Simulation summary

crystal, space group, case, theory, remark, result, lab value
TaV5Rh2, "P-4m2, tetragonal", "(001) biaxial strain, ε = +2%", PET-OMAD-S (machine-learned potential), -, energy relative to the unstrained structure 13.85 meV per atom; average in-plane stress (tensile positive) 7.795 GPa, -
B1 NbC, -, [110]–[001] shear strain: +2.25%, WC, -, energy relative to the unstrained structure 2.958 meV per atom; shearing stress (τ) 3.932 GPa, -
KZrTe2, "R3m, rhombohedral", -, PET-OMat-S (machine-learned potential), -, elastic tensor component C44 20.08 GPa; polycrystalline Poisson's ratio ν (Hill average) 0.271; longitudinal acoustic velocity (polycrystalline average) 3.355 km s⁻¹; v_t (polycrystal) 1.881 km s⁻¹; Debye temperature from elastic constants 196.3 K, -
Pt3ZrTeSe7, "P3m1, trigonal", at p = 2 GPa, r²SCAN+rVV10, -, DOS within ~0.4 eV of E_F 0.271 states/eV per atom, -
In5N2Sb3, "Imm2, orthorhombic", -, PET-OMAD-S (machine-learned potential), -, cell volume per atom 25 Å^3/atom, -
C26H16S2, "P2/c, monoclinic", -, r²SCAN+D4, -, cell volume per atom 10 Å^3/atom, "volume = 10.57 Å³/atom (173 K, diffraction)"
W4Mo3, R-3m, -, AM05, -, calculated band-gap energy 0.0 eV, -
SeO3, "P-42_1c, tetragonal", at p = 2 GPa, r²SCAN+D3(BJ), doubtful, hole eff. mass (directional harmonic avg.) 6.619 m₀, -
Hf2AlO5, "Cmcm, orthorhombic", in the Ti2AlO5 lattice, hybrid DFT (HSE06), -, calculated band-gap energy 0.0 eV, -
Au2InSn4, "R-3m, rhombohedral", -, hybrid DFT (HSE06), -, bulk modulus B 62 GPa, -
As4Se2S3, "C2/c, monoclinic", -, r²SCAN+rVV10, doubtful: it includes the strain energy of another functional's geometry, enthalpy of formation -0.1 eV/atom, -
Pd3Mg7, "Im-3m, cubic", -, mBEEF, -, cell volume per atom 20 Å^3/atom, -
Nb3Mo13, Amm2, -, PET-MAD-S 1.6 (machine-learned potential), -, cell volume per atom 16 Å^3/atom, -
beta-InSe, -, [1-100]–[11-20] shear strain: +3.6%, B3PW91, -, calculated band-gap energy 1.6 eV, "InSe (P63/mmc): band gap = 1.34 eV (as the energy of the lowest free exciton, at 17 K, by optical absorption, on a single crystal)"
HfMn3Ga8, "P3m1, trigonal", -, rSCAN, -, R(589 nm) 66.33 %; refractive index at 589 nm 3.551; imaginary refractive index (589 nm) 4.634; refractive index at 193 nm 0.806; imaginary refractive index (193 nm) 2.676, -
YRu4Si6, "I-42m, tetragonal", -, MS-B86bl, doubtful: it includes the strain energy of another functional's geometry, enthalpy of formation -0.5 eV/atom, -
NaC9H7O7, "P-1, triclinic", uniaxially strained by -1% along [001], DFT (PBEsol), -, calculated min. direct gap 3.368 eV, -
C4H20Cl6Ir2O6, "P-1, triclinic", -, r²SCAN+D3(BJ), doubtful, hole eff. mass (directional harmonic avg.) 8.221 m₀, -
Ni3Pd3InSn, "Pm, monoclinic", -, DFT (r2SCAN), -, lattice parameter a 5.490 angstrom; b-axis length 4.393 angstrom; cell length c 5.514 angstrom; mass per unit volume 10.48 g cm⁻³; mean nearest-neighbour (NN) spacing 2.648 angstrom; lattice angle β of the conventional cell 119.7 deg, -
Hf3B2N, "P-3m1, trigonal", -, DFT (PBEsol), -, cell volume per atom 13 Å^3/atom, -
Li3NbS2Se2, "Cmm2, orthorhombic", "(100) biaxial strain, ε = +0.8%", SOGGA, -, cell volume per atom 28 Å^3/atom, -
InNi3Sn3, "Cm, monoclinic", -, PET-OMat-S (machine-learned potential), -, enthalpy of formation -0.2 eV/atom, -
Ti2CoRuSi2, "R3m, rhombohedral", -, LAK, doubtful: it includes the strain energy of another functional's geometry, enthalpy of formation -0.2 eV/atom, -
Ga4N2PSb, Amm2, -, TM, -, DOS within ~0.2 eV of E_F 0.155 states/eV per atom, -
C3H6O, "P2_1/c, monoclinic", -, r²SCAN+D3(BJ), -, lattice parameter a 9.233 angstrom; b-axis length 4.040 angstrom; cell length c 8.841 angstrom; mass per unit volume 1.182 g cm⁻³; mean nearest-neighbour (NN) spacing 1.107 angstrom; lattice angle β of the conventional cell 98.30 deg, "a = 9.473, c = 8.983 Å (100 K, powder X-ray diffraction, on the paper's own axes)"
Ir3Rh3Pt2Al8, "Fmm2, orthorhombic", "Fmm2 chemical order, 43% hetero-pairs", DFT (PBEsol), -, cell volume per atom 14 Å^3/atom, -
LiCaLuF6, "P3, trigonal", -, DFT (PBEsol), -, electron effective mass 0.55 m₀, -
La4CoBiSb, "Amm2, orthorhombic", uniaxially strained by +3% along [100], DFT (r2SCAN), -, cell volume per atom 31 Å^3/atom, -
MgCd4Se5, I-4, -, DFT (PBEsol), without LO-TO splitting, ω_max(Γ) 274 cm⁻¹, -
Sn3Si6C, "Imm2, orthorhombic", -, hybrid DFT (HSE06), "doubtful: the k-mesh, or the interpolation on it, may be too coarse", DOS within ~0.2 eV of E_F 0.081 states/eV per atom, -
Sr3In2O6, "I4/mmm, tetragonal", "+1.5% biaxial strain in (001), no Poisson relaxation", DFT (r2SCAN), -, hole eff. mass (directional harmonic avg.) 0.891 m₀; energy relative to the unstrained structure 5.672 meV per atom; average in-plane stress (tensile positive) 4.000 GPa, -
Ti4CrN4, "I4/m, tetragonal", "+3.6% biaxial strain in (001), no Poisson relaxation", DFT (PBEsol), -, total magnetic moment per atom 0.1 Bohr magnetons per atom, -